DFT results

[GGA-PBEsol] rutile TaO2 [P42/mnm], at 3 GPa: ΔV/V = -1.061 %
[revPBE] rhombohedral BaNi2Sb2O8 [R3]: theoretical Eg^dir = 0.517 eV
[r2SCAN+D3(BJ)] trigonal Ga2TeSe [P3m1]: CBM effective mass = 0.11 m0
[DFT-LDA] hexagonal InI3O9 [P63] (remark: doubtful: it relaxed to a cell whose proportions differ from the given one's by over 8%): atomic volume = 14.5 Å³ per atom [measured: volume = 15.97 Å³/atom (293 K, diffraction)]
[GGA-PBEsol] baddeleyite-type NbNO [P21/c]: theoretical Eg^dir = 1.686 eV [measured: NbNO (P21/c): band gap = 2.1 eV (film)]
[GGA-PBEsol] FePtNi6 [P4/mmm]: wavenumber of the lowest-lying optical phonon at the Brillouin zone centre (negative if imaginary) = 122.4 cm-1
[r²SCAN] rhombohedral Ba2LaSbO6 [R-3] (remark: without LO-TO splitting): maximum zone-center phonon frequency (no LO-TO splitting) = 721 cm-1
[Stillinger-Weber (force field)] Cd2STe [P3m1]: bulk modulus = 49 GPa
[DFT-LDA] Fe2Pt3 [R-3m], -1.5% biaxial strain in the (0001) plane, other dimensions held: mean nearest-neighbour (NN) spacing = 2.482 angstrom, minimum first-shell distance around Pt = 2.574 angstrom, longest Pt–neighbour distance in the first coordination sphere = 2.821 angstrom
[PBE+D3(BJ)] 1T-HfS2 [P-3m1], +1.5% biaxial strain in the (0001) plane: lattice parameter along the a axis = 3.652 angstrom, c = 5.722 angstrom, density = 6.095 g/cm3, mean nearest-neighbour (NN) spacing = 2.547 angstrom, minimum first-shell distance around S = 2.547 angstrom, longest S–neighbour distance in the first coordination sphere = 2.547 angstrom [measured: unstrained HfS2 (hexagonal, P-3m1): a = 3.64 Å, density = 6 g/cm³]
[r²SCAN] trigonal Ga6N5P [P3m1], +3% biaxial strain in the (0001) plane, other dimensions held: theoretical band-gap energy = 0.00 eV
[Tersoff (force field)] monoclinic Si [C2/m], +1.2% uniaxial strain along [100] (remark: without LO-TO splitting): maximum zone-center phonon frequency (no LO-TO splitting) = 612 cm-1 [measured: unstrained Si (Fd-3m): highest zone-centre phonon = 520 cm⁻¹ (Raman scattering)]